Simulation summary

In the lab, Li4TeO5 (P-1) shows a volume of 9.12 Å³/atom (diffraction). Li<sub>4</sub>TeO<sub>5</sub> (P-1, triclinic) was studied in r²SCAN, where its volume per atom equals 9.1 Å3/atom.